Simulation summary

Crystal, Space group, Case, Method, Remark, Result, expt.
FePtNi, P3m1, "(11-20) facet, 5.3 Å film", DFT-PBEsol, -, density of states within about 0.2 eV of the Fermi energy 1.111 states/eV per atom; near-EF spin polarization -61.49 %; highest spin moment of any atom 3.024 Bohr magnetons, -
MgZn2O3, Imm2, "(010) facet, 19.4 Å film", DFT-PBEsol, -, ionisation energy 6.20 eV, -
monoclinic KO3Cl, P21/m, "(010) surface, 8.4 Å film", HSE06@PBE, -, computed smallest direct gap 6.939 eV, bulk KO3Cl (P21/m): band gap = 8.0 eV (reflection and photoemission yield spectra)
ordered Sn1.5Si5.5C, Cm, -, MACE-MPA-0 (machine-learned potential), -, modulus of rigidity (Hill average) 28.38 GPa; Young's modulus (Voigt–Reuss–Hill average) 74.41 GPa; Γ-point frequency of the computational cell's topmost phonon branch 585.9 1/cm, -
rock-salt YN, Fm-3m, "(110) surface, 20.8 Å film", vdW-DF-C09, doubtful: it includes the strain energy of another functional's geometry, surface energy σ 2.63 J/m2, -
InS, P6_3/mmc, "2D form, 2 layers", HSE06@PBE, -, computed band gap 2.17 eV, "bulk InS (Pnnm): band gap = 1.9 eV (single crystal, 300 K, optical measurements)"
Ti2Sn2MoSe10, C2, "2D form, 2 layers", rev-vdW-DF2, "doubtful: the cells may differ in a second way, such as a distortion that only some of them made, so their differences needn't come from the stated change", average nearest-neighbor distance 2.535 angstrom; thickness between the outermost atoms 9.289 angstrom; average spacing between neighboring layers 5.990 angstrom, -
Sr3CuFe2O6, P4/mmm, "neutral Sr vacancy (site 2 of 2), 48-atom cell", DFT-r2SCAN, -, density of states within about 0.4 eV of the Fermi energy 0.185 states/eV per atom; near-EF spin polarization -27.32 %; highest spin moment of any atom 3.056 Bohr magnetons, -
W2CTa, R-3m, "Bi atom occupying a Ta lattice site, 1 in 7", r²SCAN+SOC, doubtful: it includes the strain energy of another functional's geometry, energy of substitution 2.40 eV, -
MgCu, P4mm, "(110) facet, 6.6 Å film", MACE-MPA-0 (machine-learned potential), -, surface energy σ 0.88 J/m2, -
Hf3ZrSe2S2Te4, Cm, -, PBE+D3(BJ), -, formation energy per atom -1.16 eV/atom, -
4H-ZnS, -, "neutral S vacancy (site 1 of 2), 32-atom cell, Zn-rich", PBE+D3(BJ), doubtful: it includes the strain energy of another functional's geometry, E_form 2.00 eV, -